Calculated properties

Compound  Space group  System  Functional  Remark  Result  expt.
CaInO2Cl  C2/m, #12  -  HSE  -  enthalpy of formation -2.19 eV atom⁻¹  -
BaAg5  F-43m, #216  -  vdW-DF  -  enthalpy of formation -0.20 eV atom⁻¹  -
2H-SnS2  P-3m1  -  DD-PBE0  -  calculated E_g (direct) 2.718 eV  smallest direct gap = 2.88 eV (CdI2 type (C6), direct transition, optical absorption)
Ca3In2Al  P4/mmm, #123  -  HSE  -  near-Fermi-level density of states (DOS, window half-width ≈ 0.2 eV) 0.353 states/eV per atom  -
AlGaP2O8  C2, #5  -  PET-OMat-S (machine-learned potential)  -  lowest ω_opt(Γ) (< 0 if imaginary) 53.28 cm^-1  -
Sr2SnO2SeS  Cm, #8  biaxially strained by -0.5% in the (100) plane  r²SCAN  -  maximum first-shell bond length around tin 1.986 Å; ε_⊥ (normal to the (100) plane) 0.310 %  -
CsRbOsO2F4  Cm  +3% biaxial strain in the (001) plane  GGA-PBEsol  -  volume per atom 18.3 Å³ per atom  -
Ag4RhCu  I422, #97  -  GGA-PBEsol  -  lowest ω_opt(Γ) (< 0 if imaginary) 46.81 cm^-1  -
Sr4Br7Cl  P-43m, #215  -  GGA-PBEsol  -  volume per atom 31.8 Å³ per atom  -
Ni4Au  R-3m, #166  at 8 GPa  CHGNet 0.3.0 (machine-learned potential)  -  volume per atom 12.0 Å³ per atom  -
Pb2TiNbO6  P4/mmm, #123  biaxially strained by -1% in the (001) plane  r²SCAN  -  a 3.962 Å; c 8.059 Å; D_calc 8.550 g/cm³; mean nearest-neighbor separation 2.132 Å; minimum distance from Nb to its nearest neighbors 1.981 Å; maximum first-shell bond length around niobium 2.033 Å  -
Ti3S3Se2Te  P3m1, #156  -  r²SCAN+rVV10  -  lowest ω_opt(Γ) (< 0 if imaginary) 22.41 cm^-1  -
ZrTiF6  Fm-3m, #225  -  GGA-PBEsol  not the ground state  volume per atom 16.8 Å³ per atom  volume = 17.29 Å³/atom (diffraction)
GaAlB3N5  R3m, #160  -  GGA-PBEsol  -  effective mass of electrons 0.44 mₑ  -
LaIr2Al2  I4/mmm, #139  -  MACE-MPA-0 (machine-learned potential)  -  bulk modulus 102 GPa  -
Zr4AlB7  P-6m2, #187  -  HSE  -  volume per atom 11.1 Å³ per atom  -
AgHg2GaSe2S2  Cm, #8  -  r²SCAN  -  volume per atom 25.5 Å³ per atom  -
CaAl2Te4  P4/nbm, #125  -  TASK  -  reciprocal of the direction-averaged inverse hole effective mass 0.538 mₑ  -
Zr2Ta2CoIrSi4  C222  -  MGGAC  -  magnetic moment 0.19 μ_B/atom  -
NbIr2Al  Fm-3m, #225  -  PET-MAD-S 1.6 (machine-learned potential)  -  volume per atom 15.3 Å³ per atom  -
LaIrAl5  P4/mmm  -  DFT-LDA  -  near-Fermi-level density of states (DOS, window half-width ≈ 0.2 eV) 0.263 states/eV per atom  -
SrRuGa  P4/nmm  -  GGA-PBEsol  -  ρλ perpendicular to the c-axis 16.55 10⁻¹⁶ Ω m²; c-axis resistivity–mean free path product 30.75 10⁻¹⁶ Ω m²; isotropic Poisson ratio (VRH) 0.277; polycrystalline longitudinal sound velocity 3.474 km/s; speed of sound (shear waves, polycrystal) 1.931 km/s; Debye temperature from elastic constants 224.7 K  -
MgHg2SSe2  Immm, #71  -  GGA-PBEsol  -  enthalpy of formation -0.45 eV atom⁻¹  -
Ge2Sn4SiC  Amm2, #38  -  r²SCAN  -  volume per atom 25.1 Å³ per atom  -